DFT results

Q: What does PBE+U give for DyYFe2O6 [Pmc2_1, no. 26]?
A: The volume is 11.5 Å³/atom.

Task: estimate the PET-MAD-S 1.6+D3(BJ) (machine-learned potential) result for FeSi-type RuSi [P2_13, no. 198].
Answer: volume 12.8 Å³/atom

Q: What does DFT-PBEsol give for CoPt2Si6 [P-3m1, no. 164]?
A: The volume is 14.7 Å³/atom.

Q: What does SevenNet-l3i5 (machine-learned potential) give for EuSnN2 [P3m1]?
A: The volume is 18.4 Å³/atom.

Task: estimate the DFT (LDA) result for InAlPSb [Pmm2] (-1% uniaxial strain along [001]).
Answer: volume 26.2 Å³/atom

Task: estimate the PET-OMat-S (machine-learned potential) result for TiMoN [I-4m2, no. 119].
Answer: volume 12.4 Å³/atom

Q: What does DFT-PBE give for HfZrN2 [P4/mmm, no. 123]?
A: The volume is 12.0 Å³/atom.

Task: estimate the SevenNet-0 (machine-learned potential) result for W3MoO12 [Pmm2] (-3% uniaxial strain along [010]).
Answer: volume 14.4 Å³/atom

Q: What does DFT-PBEsol give for VNbTi2Si4 [Pmmm] (at 2.5 GPa)?
A: The volume is 13.9 Å³/atom.

Q: What does GFN1-xTB (tight binding) give for Pb5SeTe4 [R-3m, no. 166]?
A: The volume is 29.3 Å³/atom.

Task: estimate the Stillinger-Weber (force field) result for HgCd3S3Se [P3m1].
Answer: volume 25.6 Å³/atom

Q: What does PET-OMat-S (machine-learned potential) give for cubic SrSnO3 [Pm-3m, no. 221] (P = 5 GPa)?
A: The volume is 13.5 Å³/atom.
Experimentally, SrSnO3 (Pnma) at ambient pressure has a volume of 13.13 Å³/atom (diffraction).

Q: What does DFT-r2SCAN give for HfZrNbN3 [I4mm, no. 107]?
A: The volume is 11.6 Å³/atom.

Task: estimate the DFT-PBE result for Ti2SiGe [Pmmm, no. 47].
Answer: volume 15.4 Å³/atom

Task: estimate the PET-MAD-S 1.6 (machine-learned potential) result for TaMoN2 [C2/m, no. 12] (uniaxially strained by -0.8% along [010]).
Answer: volume 10.4 Å³/atom

Task: estimate the DFT-PBEsol result for TiCo2Al [P4/mmm, no. 123].
Answer: volume 12.0 Å³/atom

Q: What does AM05 give for antiperovskite Mn3ZnC [Pm-3m] (spins alternating (111) planes)?
A: The volume is 10.8 Å³/atom.

Task: estimate the DFT-PBE result for ZrPtPd2Ge2 [P2/m].
Answer: volume 16.8 Å³/atom

Task: estimate the GFN1-xTB (tight binding) result for SiGe [Cm, no. 8] ((001) in-plane biaxial strain of +0.8%).
Answer: volume 23.4 Å³/atom

Task: estimate the DFT-PBE result for Ho4Ni13C4 [Cmmm, no. 65].
Answer: volume 12.8 Å³/atom

Task: estimate the DFT-PBEsol result for ScInGa2O6 [R3, no. 146] (R3 configuration, 54% heteroatomic pairs).
Answer: volume 10.9 Å³/atom

Q: What does PET-OMat-S (machine-learned potential) give for Al2PAs [P3m1, no. 156] (P = 1.5 GPa)?
A: The volume is 21.7 Å³/atom.

Q: What does DFT-r2SCAN give for In5Al3N8 [C2/m, no. 12] ((010) in-plane biaxial strain of -0.5%)?
A: The volume is 11.0 Å³/atom.

Task: estimate the DFT-PBEsol result for MgSi2 [R-3m, no. 166] (uniaxially strained by -0.8% along [0001]).
Answer: volume 18.9 Å³/atom